| crystal | space group | case | theory | remark | result | lab value |
|---|---|---|---|---|---|---|
| tin mercury selenide SnHgSe<sub>2</sub> | #8 | +1% (001) biaxial strain | PBE+D3(BJ) | - | calculated band gap 0.00 eV | - |
| gold iron phosphide AuFeP | #189 | - | PET-OMat-S (machine-learned potential) | - | volume 15.2 Å³ per atom | - |
| Ag<sub>2</sub>MnGeS<sub>4</sub> | #121 | - | GGA-PBEsol | not the ground state | hole mass (harmonic mean over directions) 0.667 m_e; largest spin moment on one atom 4.166 μB | - |
| sodium tantalum nitride NaTaN<sub>2</sub> | #166 | +4.5% (0001) biaxial strain | HSE06@PBE | - | calculated band gap 2.60 eV | - |
| TiF3 | - | sheet, -1% biaxial strain in its plane | GGA-PBEsol | doubtful: a reported test of magnetic order or of stability may not show what is said of it | magnetic moment 0.25 μB per atom | - |
| CoCuAl<sub>5</sub> intermetallic | #8 | - | GGA-PBEsol | - | density of states within about 0.2 eV of the Fermi level 0.370 states/eV per atom | - |
| B11 TiCu | - | +0.5% (100) biaxial strain | GGA-PBE | - | density of states at the Fermi level 0.624 states/eV per atom; mean Fermi velocity 3.904 10⁵ m/s | - |
| MgZnO2 | I-42d | -1% biaxial strain in the (100) plane | HSE06@PBE | - | calculated band gap 3.79 eV | MgZnO2 (alloy, P63mc): band gap = 4.5 eV (film) |